DFT results

Calculations on a (211)-oriented RhSnSb surface [F-43m] with r²SCAN yield a surface formation energy of 0.7 J m-2. Calculations on a (110)-oriented La3CuO6 surface [P2/m] with r2SCAN+U yield a VBM depth below vacuum of 5.4 eV. With r²SCAN, we obtain for CsCl-type NiSi an atomic volume of 11 Å^3/atom. In the lab, NiSi (Pnma) shows a volume of 12.15 Å³/atom (diffraction). Calculations on a (201)-oriented SnGe2O6 surface [P42/mnm] with r²SCAN yield a surface formation energy of 1.1 J m-2. Calculations on Sn12Ge12O47S [Amm2] with B3LYP yield a formation enthalpy of -1.5 eV atom⁻¹. Calculations on ZnF2 [I-42d] with r²SCAN yield an atomic volume of 23 Å^3/atom. As measured, ZnF2 (P42/mnm) has a volume of 11.56 Å³/atom (diffraction). With r²SCAN, we obtain for Sr3Mg4ON4 [C2/m] a formation enthalpy of -1.2 eV atom⁻¹. With r²SCAN, we obtain for He_{i} in ScHf4Ti4N11 [P-1] an interstitial helium binding energy of -0.83 eV, a relaxation volume of one He interstitial of 5.9 Å³ and a M_tot(host cell + one He atom) − M_tot(host cell) of 0.00 Bohr magnetons.